Computed values

According to vdW-DF-cx, CeNiC2 (Amm2) has a cell parameter a of 3.773 Å, a unit cell dimension b of 4.510 Å and a lattice constant c of 5.956 Å. Experimentally, it has a = 3.874, b = 4.546, c = 6.159 Å (orthorhombic Amm2, 293 K, single crystal XRD, on the paper's own axes).

At the r²SCANh level, tetragonal TiAg2Cs2S4 (P42/mcm, No. 132) shows a cell parameter a of 6.069 Å and a lattice constant c of 13.775 Å. Experimentally, it has a = 6.024, c = 13.566 Å (153 K, X-ray diffraction).

According to DFT-r2SCAN, orthorhombic VCsO3 (Pbcm, No. 57) has a cell parameter a of 5.458 Å, a unit cell dimension b of 12.305 Å and a lattice constant c of 5.783 Å. Measurements on it find a = 5.393, b = 12.249, c = 5.786 Å (diffraction, on the paper's own axes).

At the vdW-DF2 level, Hf5Sn3 (P63/mcm) shows a cell parameter a of 8.604 Å and a lattice constant c of 5.843 Å. When Hf5Sn3 (P63/mcm) is measured, a = 8.36, c = 5.71 Å (D8_8).

According to HSE06+D3, tetragonal CuLaOS (P4/nmm, No. 129) has a cell parameter a of 3.931 Å and a lattice constant c of 8.328 Å. When it is measured, a = 3.999, c = 8.522 Å (polycrystal, X-ray diffraction).

According to RPBE, monoclinic GdCd4O10B3 (Cm, No. 8) has a cell parameter a of 8.157 Å, a unit cell dimension b of 16.250 Å, a lattice constant c of 3.591 Å and a lattice parameter β of 101.05 deg.

At the optB88-vdW level, szomolnokite (FeSO4·H2O) shows a cell parameter a of 7.008 Å, a unit cell dimension b of 7.652 Å, a lattice constant c of 7.596 Å and a lattice parameter β of 116.29 deg. Experimentally, it has a = 7.086, b = 7.554, c = 7.78 Å (monoclinic kieserite type (alpha), single crystal, 293 K, C2/c setting, single-crystal XRD, on the paper's own axes).

According to B3LYP, ThOTe (P4/nmm) (remark: it relaxed far from the starting structure) has a cell parameter a of 4.060 Å and a lattice constant c of 14.145 Å. Measurements on ThOTe (P4/nmm) find a = 4.12, c = 7.56 Å (PbFCl type, X-ray diffraction).